Computed values

HSEsol predicts that ordered Ga₀.₆Al₀.₄As (C2, No. 5) has a calculated band gap E_g of 1.9 eV. Measurements on Ga0.6Al0.4As (alloy, F-43m) find a band gap of 1.92 eV (film, 296 K, band-edge photoluminescence peak energy, composition by AES).
HSE gives thallium indium sulfide (R3̄m, No. 166) a calculated band gap E_g of 1.3 eV. In the lab, TlInS2 (C2/c) shows a band gap of 2.2 eV (indirect).
HSE gives Na2LiTaNb2O6 (R3m) a calculated band gap E_g of 0.2 eV.
SCAN predicts that BaIr2Sn2 (P4/nmm) has a calculated band gap E_g of 0.0 eV.
HSE gives RbScS2 (R-3m) a calculated band gap E_g of 2.8 eV.
DD-r²SCANH with spin-orbit coupling predicts that TiZrRa₂O₆ (Fm3̄m, No. 225) has a calculated band gap E_g of 4.3 eV.
HSE gives Ge5Si7As2 (P3m1) a calculated band gap E_g of 0.9 eV.
r²SCAN+U+rVV10 predicts that MoLiF₄ (P2₁/c, No. 14) has a calculated band gap E_g of 4.2 eV.
HSE gives Al₂Mn₃Si₄ (I4/mmm, No. 139) a calculated band gap E_g of 0.0 eV.
r²SCAN predicts that VAcO₄ (P2₁/c, No. 14) has a calculated band gap E_g of 4.2 eV.
r²SCAN gives MnCrSi₄ (F222, No. 22) a calculated band gap E_g of 0.0 eV.
r²SCAN predicts that Fe2NiSi (F-43m) has a calculated band gap E_g of 0.0 eV.
HSE gives IrBeSbS₂ (Pca2₁, No. 29) a calculated band gap E_g of 2.4 eV.
HSE predicts that In2GeS (I-42d) has a calculated band gap E_g of 0.6 eV.
r²SCAN predicts that Sc₃Gd₅O₁₂ (P1̄, No. 2) has a calculated band gap E_g of 4.2 eV.
HSEsol gives ordered SnTe₀.₂S₀.₈ (Cmc2₁, No. 36) a calculated band gap E_g of 1.0 eV.
HSE gives diamond (carbon) a calculated band gap E_g of 5.3 eV. When it is measured, the band gap is 5.5 eV (diamond, 298 K).
DD-RSH-CAM with spin-orbit coupling predicts that lead hafnium oxide (R3c, No. 161) has a calculated band gap E_g of 4.3 eV. When PbHfO3 (perovskite, Pbam) is measured, the band gap is 3.4 eV (optical measurement).
G0W0 with spin-orbit coupling gives GeS2 (I-42d) a calculated band gap E_g of 4.2 eV. Measurements on GeS2 (phase not stated) find a band gap of 3.4 eV.
r²SCAN predicts that Mg₆Sr₃Si₅ (P6₃/m, No. 176) has a calculated band gap E_g of 0.3 eV.
DD-r²SCANH with spin-orbit coupling predicts that MoV₂O₈ (Cmm2, No. 35) has a calculated band gap E_g of 2.5 eV.
HSE gives zincblende gallium monoarsenide a calculated band gap E_g of 1.4 eV. In experiments on GaAs (F-43m), the band gap is 1.42 eV (cubic, direct).
r²SCAN predicts that Zn₃Hg₄Se₂S₅ (C2, No. 5) has a calculated band gap E_g of 0.5 eV.
HSE predicts that CsSnON (Pbca) has a calculated band gap E_g of 2.3 eV.